First-principles data

Q: What does HSE06 give for Mn<sub>6</sub>Te<sub>5</sub>S (space group R3) (+1.6% strain applied along the [11-20] axis)?
A: The unit cell dimension a is 7.066 Å, the c-axis length is 19.72 Å, the mass density is 5.779 g/cc, the mean NN distance is 2.774 Å, the minimum first-shell distance around Te is 2.832 Å and the longest Te–X distance (X = first-shell neighbor) is 3.077 Å.

Q: What does r2SCAN give for BeCdHg<sub>4</sub>Zn<sub>2</sub>Te<sub>8</sub> (space group Cm) (under 4 GPa)?
A: The unit cell dimension a is 29.90 Å, the unit cell dimension b is 4.330 Å, the c-axis length is 7.546 Å, the mass density is 7.291 g/cc, the mean NN distance is 2.628 Å and the minimum first-shell distance around Te is 2.412 Å.

Task: estimate the PBEsol result for Sn<sub>3</sub>Ge<sub>6</sub>C (space group R3m).
Answer: unit cell dimension a 4.034 Å, c-axis length 50.97 Å, mass density 5.576 g/cc and mean NN distance 2.422 Å

Q: What does PBEsol give for Fe<sub>5</sub>Ge (space group P-3m1) (-0.5% (11-20) biaxial strain)?
A: The unit cell dimension a is 3.965 Å, the c-axis length is 4.853 Å, the mass density is 8.805 g/cc, the mean NN distance is 2.399 Å, the minimum first-shell distance around Fe is 2.386 Å and the longest Fe–X distance (X = first-shell neighbor) is 2.859 Å.

Q: What does HSE06 give for HfSn<sub>2</sub>SiO<sub>8</sub> (space group Immm)?
A: The unit cell dimension a is 6.134 Å, the unit cell dimension b is 6.528 Å, the c-axis length is 6.628 Å, the mass density is 7.158 g/cc and the mean NN distance is 1.904 Å.

When MnFe2Si (Fm-3m) is measured, a = 5.664 Å (L2_1 full Heusler, 300 K, powder XRD).
Q: What does PBEsol give for L21 MnFe<sub>2</sub>Si?
A: The unit cell dimension a is 5.522 Å, the mass density is 7.683 g/cc, the mean NN distance is 2.391 Å, the minimum first-shell distance around Mn is 2.391 Å and the longest Mn–X distance (X = first-shell neighbor) is 2.391 Å.

In the lab, unstrained SrMoO3 (perovskite, Pm-3m) shows a density of 6.12 g/cm³ (from unit-cell volume).
Task: estimate the PBEsol result for SrMoO3 (space group Imma) (+1.5% uniaxial strain along [001]).
Answer: unit cell dimension a 5.541 Å, unit cell dimension b 7.878 Å, c-axis length 5.672 Å, mass density 6.212 g/cc, mean NN distance 2.128 Å and minimum first-shell distance around Mo 1.972 Å

Q: What does PBEsol give for Bi2Ir (space group C2/m)?
A: The unit cell dimension a is 12.91 Å, the unit cell dimension b is 4.106 Å, the c-axis length is 5.862 Å, the mass density is 13.41 g/cc, the mean NN distance is 2.771 Å and the conventional-cell β is 103.6 degrees.

Q: What does r2SCAN give for Ta<sub>2</sub>NbRu<sub>3</sub> (space group P4/mmm) (under 5 GPa)?
A: The unit cell dimension a is 3.047 Å, the c-axis length is 10.10 Å, the mass density is 13.43 g/cc, the mean NN distance is 2.681 Å, the minimum first-shell distance around Ru is 2.626 Å and the longest Ru–X distance (X = first-shell neighbor) is 3.176 Å.

Task: estimate the r2SCAN result for Ni<sub>3</sub>AlZn<sub>2</sub>Ga (space group C2/m) (-1.6% (010) biaxial strain).
Answer: unit cell dimension a 5.560 Å, unit cell dimension b 8.086 Å, c-axis length 4.834 Å, mass density 7.516 g/cc, mean NN distance 2.418 Å and minimum first-shell distance around Zn 2.417 Å

Task: estimate the r2SCAN result for Sc<sub>3</sub>Ni (space group Cmcm) (-1.5% (001) biaxial strain).
Answer: unit cell dimension a 3.276 Å, unit cell dimension b 11.01 Å, c-axis length 9.087 Å, mass density 3.923 g/cc, mean NN distance 2.586 Å and minimum first-shell distance around Sc 2.565 Å

Q: What does PBEsol give for FeNi<sub>8</sub>Cu<sub>2</sub> (space group C2/m)?
A: The unit cell dimension a is 12.58 Å, the unit cell dimension b is 3.489 Å, the c-axis length is 5.512 Å, the mass density is 9.285 g/cc, the mean NN distance is 2.445 Å and the conventional-cell β is 105.3 degrees.

Task: estimate the HSE06 result for AgIn<sub>2</sub>F<sub>7</sub> (space group R-3m) (-1.5% strain applied along the [0001] axis).
Answer: unit cell dimension a 3.840 Å, c-axis length 31.65 Å, mass density 5.799 g/cc, mean NN distance 2.179 Å, minimum first-shell distance around Ag 2.511 Å and longest Ag–X distance (X = first-shell neighbor) 2.753 Å

Experimentally, C4H15B11Br6Si (P-1) has a = 7.628, b = 10.69, c = 12.864 Å (single crystal, 150 K, single-crystal X-ray diffraction, on the paper's own axes).
Q: What does HSE06+D3 give for C<sub>4</sub>H<sub>15</sub>B<sub>11</sub>Br<sub>6</sub>Si (space group P-1)?
A: The unit cell dimension a is 7.674 Å, the unit cell dimension b is 10.64 Å, the c-axis length is 12.95 Å, the mass density is 2.272 g/cc and the mean NN distance is 1.384 Å.

As measured, C5FeO5 (C2/c) has a = 11.71, b = 6.8, c = 9.28 Å (X-ray diffraction, on the paper's own axes).
Task: estimate the r2SCAN+D3(BJ) result for C5FeO5 (space group C2/c) (at 3 GPa).
Answer: unit cell dimension a 10.97 Å, unit cell dimension b 6.324 Å, c-axis length 8.604 Å, mass density 2.304 g/cc, mean NN distance 1.198 Å and longest O–X distance (X = first-shell neighbor) 1.144 Å

Experimentally, HBr (Cmc21) has a = 6.12, b = 5.44, c = 5.614 Å (diffraction, on the paper's own axes).
Task: estimate the r2SCAN+D3(BJ) result for HBr phase III (-1.2% (001) biaxial strain) (remark: doubtful).
Answer: unit cell dimension a 6.125 Å and c-axis length 5.448 Å

Q: What does HSE06 give for ordered In<sub>0.75</sub>Al<sub>0.25</sub>P<sub>0.75</sub>As<sub>0.25</sub> (space group P3m1) (-0.75% (0001) biaxial strain)?
A: The unit cell dimension a is 4.089 Å, the c-axis length is 13.62 Å, the mass density is 4.539 g/cc, the mean NN distance is 2.488 Å, the minimum first-shell distance around Al is 2.371 Å and the longest Al–X distance (X = first-shell neighbor) is 2.461 Å.

Q: What does r2SCAN give for Co<sub>2</sub>Ga<sub>3</sub> (space group P-3m1) (-1% strain applied along the [0001] axis)?
A: The unit cell dimension a is 3.997 Å, the c-axis length is 4.794 Å, the mass density is 8.186 g/cc, the mean NN distance is 2.396 Å, the minimum first-shell distance around Ga is 2.395 Å and the longest Ga–X distance (X = first-shell neighbor) is 2.887 Å.

Task: estimate the r2SCAN+D3(BJ) result for Mo4SSe6Te (space group Cm).
Answer: unit cell dimension a 26.90 Å, unit cell dimension b 3.314 Å, c-axis length 5.732 Å, mass density 6.763 g/cc, mean NN distance 2.511 Å and conventional-cell β 102.2 degrees

Experimentally, TiO2 (Pbca) has a = 5.138 Å (single crystal, 298 K, single-crystal X-ray diffraction, on the paper's own axes). Experimentally, unstrained TiO2 (brookite, Pbca) has a density of 4.17 g/cm³ (theoretical density).
Task: estimate the r2SCAN result for brookite TiO<sub>2</sub> (-0.75% strain applied along the [100] axis).
Answer: unit cell dimension a 5.111 Å, unit cell dimension b 9.225 Å, c-axis length 5.469 Å, mass density 4.114 g/cc, mean NN distance 1.887 Å and minimum first-shell distance around O 1.870 Å

Task: estimate the r2SCAN result for VNi7Ge2 (space group I4/mmm) (at 4 GPa).
Answer: unit cell dimension a 3.539 Å, c-axis length 19.19 Å, mass density 8.391 g/cc, mean NN distance 2.371 Å, minimum first-shell distance around Ni 2.333 Å and longest Ni–X distance (X = first-shell neighbor) 2.502 Å

Q: What does PBEsol give for Ti<sub>2</sub>FeAuCo<sub>2</sub>Al<sub>2</sub> (space group P-4m2) (+1.5% (001) biaxial strain)?
A: The unit cell dimension a is 4.070 Å, the c-axis length is 6.346 Å, the mass density is 8.219 g/cc, the mean NN distance is 2.532 Å, the minimum first-shell distance around Al is 2.531 Å and the longest Al–X distance (X = first-shell neighbor) is 2.926 Å.

Q: What does r2SCAN give for ordered Sn<sub>0.5</sub>Si<sub>0.5</sub>N (space group Ima2) (under 5 GPa)?
A: The unit cell dimension a is 5.434 Å, the unit cell dimension b is 7.402 Å, the c-axis length is 4.861 Å, the mass density is 5.939 g/cc, the mean NN distance is 1.864 Å and the minimum first-shell distance around N is 1.711 Å.

Q: What does r2SCAN give for Ta3W2Mo3 (space group Immm) (+2.4% uniaxial strain along [010])?
A: The unit cell dimension a is 3.188 Å, the unit cell dimension b is 4.634 Å, the c-axis length is 18.01 Å, the mass density is 14.96 g/cc, the mean NN distance is 2.720 Å and the minimum first-shell distance around W is 2.676 Å.

Q: What does r2SCAN give for Pb<sub>7</sub>S<sub>5</sub>Se<sub>2</sub> (space group R-3m) (under 6 GPa)?
A: The unit cell dimension a is 4.142 Å, the c-axis length is 70.97 Å, the mass density is 8.355 g/cc, the mean NN distance is 2.922 Å, the minimum first-shell distance around S is 2.904 Å and the longest S–X distance (X = first-shell neighbor) is 2.909 Å.

When unstrained NbCo2 (C15, Fd-3m) is measured, a = 6.773 Å (298 K).
Task: estimate the r2SCAN result for C15 NbCo2 (space group Fd-3m) (-1.2% uniaxial strain along [111]).
Answer: unit cell dimension a 6.658 Å, mass density 9.488 g/cc, mean NN distance 2.474 Å, minimum first-shell distance around Co 2.342 Å, longest Co–X distance (X = first-shell neighbor) 2.366 Å and mean lateral strain ε<sub>lat</sub> 0.323 %

Q: What does HSE06+D3 give for C<sub>2</sub>Br<sub>6</sub>Zn (space group P2<sub>1</sub>/c) (under 2 GPa)?
A: The unit cell dimension a is 5.771 Å, the unit cell dimension b is 9.022 Å, the c-axis length is 10.66 Å, the mass density is 3.995 g/cc, the mean NN distance is 1.932 Å and the avg. 1NN shell distance (Br site) is 1.935 Å.

Q: What does r2SCAN give for Zr4Pt7Ge6 (space group Im-3m) (at 10 GPa)?
A: The unit cell dimension a is 8.180 Å, the mass density is 13.15 g/cc, the mean NN distance is 2.631 Å, the minimum first-shell distance around Zr is 2.892 Å, the longest Zr–X distance (X = first-shell neighbor) is 2.934 Å and the volume strain ε<sub>V</sub> is -4.850 %.

Q: What does r2SCAN give for Ni<sub>2</sub>AuZn (space group I4/mmm)?
A: The unit cell dimension a is 3.837 Å, the c-axis length is 6.991 Å, the mass density is 12.25 g/cc, the mean NN distance is 2.595 Å, the minimum first-shell distance around Zn is 2.595 Å and the longest Zn–X distance (X = first-shell neighbor) is 2.713 Å.

Task: estimate the r2SCAN+rVV10 result for ordered Sn<sub>0.5</sub>Ge<sub>0.5</sub>Se<sub>0.5</sub>Te<sub>0.5</sub> (space group R3m) (+2% strain applied along the [0001] axis).
Answer: unit cell dimension a 4.171 Å, c-axis length 43.95 Å, mass density 5.986 g/cc, mean NN distance 2.829 Å, minimum first-shell distance around Te 2.826 Å and longest Te–X distance (X = first-shell neighbor) 3.371 Å

Q: What does r2SCAN give for Ni2Se3 (space group R-3)?
A: The unit cell dimension a is 6.199 Å, the c-axis length is 15.67 Å, the mass density is 6.769 g/cc and the mean NN distance is 2.408 Å.

Q: What does r2SCAN give for In<sub>4</sub>Al<sub>3</sub>P<sub>4</sub>Sb<sub>3</sub> (space group R3m)?
A: The unit cell dimension a is 4.249 Å, the c-axis length is 73.02 Å, the mass density is 4.491 g/cc and the mean NN distance is 2.524 Å.